Calculated properties

[HSE06@PBE] Cd3SO6 (P21/m, no. 11): computed smallest direct gap = 1.622 eV
[hybrid DFT (HSE06)] GaAlBN3 (P3m1): computed smallest direct gap = 4.731 eV
[HSE06@PBE] ordered Sn0.5Si0.5O2 (F-43m, no. 216): computed smallest direct gap = 4.697 eV
[HSE06@PBE] θ-Al2O3, (001) plane strained biaxially by +4.5%: computed smallest direct gap = 5.610 eV; vs experiment: unstrained Al2O3 (R-3c): band gap 8.8 eV